* hexagonal Pd2Ge (P-62m, no. 189): AM05 mean atomic volume 14.7 Å3/atom
* LaPd3Pt2 (P6/mmm, no. 191): DFT (PBEsol) mean atomic volume 18.1 Å3/atom
* Ag9Ga2Sn (P-3m1, no. 164): DFT (PBEsol) mean atomic volume 17.0 Å3/atom
* VCrSe2 (P-3m1, no. 164): SevenNet-0 (machine-learned potential) (remark: not the ground state) mean atomic volume 17.8 Å3/atom
* L12 Ni3Fe: MEAM (force field) mean atomic volume 11.2 Å3/atom [measured: volume = 11.14 Å³/atom (diffraction)]
* Zn2CdMn3Te6 (P312): DFT (PBE) (remark: not the ground state) mean atomic volume 25.1 Å3/atom
* ZrGeO4 (I41/a): SevenNet-l3i5 (machine-learned potential) mean atomic volume 10.8 Å3/atom [measured: volume = 10.41 Å³/atom (diffraction)]
* Ga2Al2P3As (Cm): PW91 mean atomic volume 21.9 Å3/atom
* Fe4Pt5Ni7 (Cmm2, no. 35): PET-OMat-S (machine-learned potential) mean atomic volume 12.7 Å3/atom
* AuInAsCl (Pmn21): SevenNet-l3i5 (machine-learned potential) mean atomic volume 23.7 Å3/atom
* WGeSi (I4mm, no. 107): DFT (PBE) mean atomic volume 14.6 Å3/atom
* Cd3Hg3SeS2Te3 (Cm, no. 8): DFT (PBE) mean atomic volume 32.4 Å3/atom
* ordered Nb0.25Ta0.75O2 (C2/m, no. 12): DFT (PBEsol) mean atomic volume 11.7 Å3/atom
* GeSc2Se2Te2 (Imm2, no. 44): MACE-MPA-0 (machine-learned potential) mean atomic volume 27.2 Å3/atom
* zinc-blende InAs (F-43m): DFT (PBE) mean atomic volume 29.7 Å3/atom [measured: volume = 27.79 Å³/atom (diffraction)]
* TiO2 (Pnma, no. 62): DFT (PBEsol) mean atomic volume 16.5 Å3/atom [measured: TiO2 (P42/mnm): volume = 10.38 Å³/atom (diffraction)]